Simulation summary

Within non-SCC DFTB (tight binding), 3C-SiC (space group F-43m) (-1% uniaxial strain along [001]) (remark: without LO-TO splitting) is found to have an ω_max(Γ) of 775 cm^-1. Experiment gives unstrained SiC (3C (zinc blende), F-43m) a highest zone-centre phonon of 797.5 cm⁻¹ (292 K, FTIR reflectance).
SnZn2SeTe2 (space group Cm) was studied in DFT-r2SCAN, where its average Sn-site bond length (first coordination sphere) equals 3.237 Å.
Within MEAM (force field), Pd5Al3 (space group Pbam) (+1.5% biaxial strain in the (010) plane) is found to have a volume per atom of 13.8 Å³/atom.
Within DFT-PBEsol, Ba2GaTaN4 (space group P4mm) is found to have a ρ_calc of 7.407 g/cm^3, an average distance from each atom to its closest neighbor of 2.143 Å, a unit-cell edge length a of 4.014 Å, a lattice parameter c of 8.090 Å and an average Ba-site bond length (first coordination sphere) of 2.815 Å.
Within DFT-PBEsol, Hf2Zr2TiN5 (space group Immm) (-2% biaxial strain in the (010) plane) is found to have a volume per atom of 10.8 Å³/atom.
CuGaO2 (space group Cmc21) (-0.75% biaxial strain in the (001) plane) was studied in rev-vdW-DF2, where its volume per atom equals 12.1 Å³/atom. Measurements on unstrained CuGaO2 (R-3m) find a volume of 11.32 Å³/atom (diffraction).
Within DFT-PBEsol, Cu8O3S (space group P-42m) (+2% uniaxial strain along [110]) is found to have a ⟨ε⊥⟩ of -1.037 %.
PbSnSeTe (space group R3m) (-3.6% biaxial strain in the (0001) plane) was studied in DFT-HSE06, where its calculated band gap equals 0.00 eV.
1T-TaSe2 was studied in rev-vdW-DF2, where its density of electronic states g(E) within roughly 0.2 eV on either side of the Fermi level equals 0.484 states/eV per atom and its average vF equals 5.668 10⁵ m/s.
ordered PbSe0.5Te0.5 (space group Pm) (+3% biaxial strain in the (010) plane) was studied in MS2 (remark: doubtful), where its ΔE vs. the undeformed cell equals 12.57 meV/atom.
Ba2CaWO6 (space group Fm-3m) (+0.8% biaxial strain in the (001) plane) was studied in PET-MAD-S 1.6 (machine-learned potential), where its volume per atom equals 15.0 Å³/atom. As measured, unstrained Ba2CaWO6 (I4/m) has a volume of 14.76 Å³/atom (diffraction).
HfNiSi (space group F-43m) (at 8 GPa) was studied in DFT-PBE, where its unit-cell edge length a equals 5.694 Å, its ρ_calc equals 9.547 g/cm^3, its average distance from each atom to its closest neighbor equals 2.465 Å, its distance from nickel to the closest atom in its first coordination shell equals 2.465 Å, its largest Ni–ligand distance in the first coordination shell equals 2.465 Å and its relative volume change equals -4.574 %.
ordered RuGe0.75Si0.25 (space group R3) (-1% biaxial strain in the (0001) plane) was studied in DFT-PBEsol, where its ΔE vs. the undeformed cell equals 4.020 meV/atom and its mean biaxial stress (tension positive) equals -4.329 GPa.
Mn2AuZn (space group P4/mmm) (+1.5% uniaxial strain along [110]) was studied in DFT-PBE (remark: not the ground state), where its calculated band gap equals 0.00 eV.
Within r²SCAN+D3(BJ), BN (space group F-43m) (at 4.5 GPa) is found to have a calculated band gap of 5.03 eV. Experiment gives BN (cubic (zincblende), F-43m) at ambient pressure a band gap of 6.0 eV (indirect).
Co2Zn2In2O7 (space group P63/mmc) was studied in DFT-r2SCAN, where its net magnetic moment μ equals 0.00 μB per atom.